| Formula | Space group | System | measured | Theory | Volume [A^3/atom] |
|---|---|---|---|---|---|
| Ge3SSe2 | P-3m1, trigonal | - | - | DFT (PBE) | 21.7 |
| LuAuGe | P63mc | +1.5% uniaxial strain along [11-20] | unstrained LuAuGe (P63mc): volume 19.68 Å³/atom (diffraction) | AM05 | 19.7 |
| MoNbCN | P3m1 | - | - | DFT (PBEsol) | 10.5 |
| SnCdSe2 | P4/mmm, tetragonal | +1.2% uniaxial strain along [001] | - | r2SCAN meta-GGA | 25.2 |